Cd4ZnS5 [R3m] was studied in GW (G₀W₀@r²SCAN), where its calculated band gap equals 2.2 eV. Within HSE06, SmPt2Zn2 [P4/mmm] is found to have a calculated band gap of 0.0 eV. In the lab, Ar (Fm-3m) at ambient pressure shows a band gap of 14.2 eV (exciton series limit in absorption and reflection). face-centered cubic argon (at 4 GPa) was studied in HSE06+D3, where its calculated band gap equals 10.9 eV. Within r2SCAN, Sr6AgIn [I4/mmm] is found to have a calculated band gap of 0.0 eV. CdCr2VO6 [R3] (+3% uniaxial strain along [11-20]) was studied in r2SCAN (remark: doubtful: the cells may differ in a second way, such as a distortion that only some of them made, so their differences needn't come from the stated change), where its calculated band gap equals 0.5 eV. Within HSE06, Ti2Mo5Co [Pmmm] (+1% uniaxial strain along [100]) is found to have a calculated band gap of 0.0 eV. Within optB88-vdW, Hf2NbSnS8 [P2/m] (+2% uniaxial strain along [001], other dimensions held) is found to have a calculated band gap of 0.0 eV. Within MN15, SbAs3Se6 [P21/m] (+1.6% uniaxial strain along [100]) is found to have a calculated band gap of 2.4 eV. Measurements on Ta2O5 (phase not stated) find a band gap of 3.9 eV. Within GW (G₀W₀@r²SCAN), B-tantalum(V) oxide is found to have a calculated band gap of 4.7 eV. As measured, unstrained NiMoO4 (C2/m) has a band gap of 2.2 eV. Within PBEsol, α-nickel(II) molybdate (+0.8% biaxial strain in the (100) plane) is found to have a calculated band gap of 0.9 eV. FeNb2S6 [Cm] (Cm order with 56% unlike pairs) was studied in HSE06+D3(BJ), where its calculated band gap equals 0.0 eV. Measurements on unstrained Cu2ZnSiTe4 (tetragonal, I-42m) find a band gap of 1.47 eV. stannite Cu2ZnSiTe4 [I-42m] (+3% biaxial strain in the (110) plane, other dimensions held) was studied in B3LYP (remark: doubtful: the k-points may have missed a band edge, or a crossing of bands), where its calculated band gap equals 1.2 eV. Within r²SCAN50, 3R-molybdenum(IV) sulfide [R3m] (+1.5% shear strain between [1-100] and [0001]) is found to have a calculated band gap of 3.6 eV. LaRhNiSnSb [P4/nmm] (-3% biaxial strain in the (100) plane) was studied in r2SCAN, where its calculated band gap equals 0.0 eV. Within HSE03, O3-sodium cobalt oxide (+1% uniaxial strain along [1-100]) is found to have a calculated band gap of 3.7 eV. SbBN2 [P2_1/m] was studied in HSE06+D3(BJ), where its calculated band gap equals 0.0 eV. CoV [Pm-3m] (+1% uniaxial strain along [110], other dimensions held) was studied in PBEsol+SOC, where its calculated band gap equals 0.0 eV. Within HSE06, In3Ga4P4As3 [R3m] (remark: doubtful: the cell may not be fully relaxed) is found to have a calculated band gap of 1.0 eV. Within r²SCAN+D3(BJ), La2Sc4As2S [Cm] is found to have a calculated band gap of 0.0 eV. LaNi2In [P6_3/mmc] was studied in MS-PBEl, where its calculated band gap equals 0.0 eV. When unstrained NbTe2 (C2/m) is measured, the band gap is 0 eV (a metal, no gap). Within HSE06+D3(BJ), niobium(IV) telluride [P6_3/mmc] (-1% biaxial strain in the (0001) plane) is found to have a calculated band gap of 0.0 eV. As measured, InSe (R3m) has a band gap of 1.32 eV (rhombohedral, indirect). Within HSE06+D3, gamma-InSe [R3m] is found to have a calculated band gap of 1.2 eV. Cu2Ge [Fm-3m] was studied in PBEsol, where its calculated band gap equals 0.0 eV. Sn4N2TeSe [P-6m2] was studied in HSE12, where its calculated band gap equals 0.0 eV. Sr2PtI [P2_1/m] was studied in r2SCAN, where its calculated band gap equals 0.0 eV. Au2AgCu2In2 [C2/m] was studied in BEEF-vdW, where its calculated band gap equals 0.0 eV. Cs2CaZn2S4 [C2/m] (+2% uniaxial strain along [010], other dimensions held) was studied in r2SCAN, where its calculated band gap equals 3.1 eV. CrPd2Ag6 [C2/m] was studied in r2SCAN, where its calculated band gap equals 0.0 eV. gold trichloride [P2_1/c] (at 2 GPa) was studied in evGW0@PBEsol (remark: doubtful: the result may have an error that comes from the set-up or the analysis), where its calculated band gap equals 2.8 eV. AgAl2Se4 [P-42m] was studied in PBEsol, where its calculated band gap equals 0.0 eV. Mg4AlGaO7 [P6_3/mmc] was studied in HSE06, where its calculated band gap equals 4.7 eV. Within mBEEF, Ga3BN3P [Cm] is found to have a calculated band gap of 0.0 eV.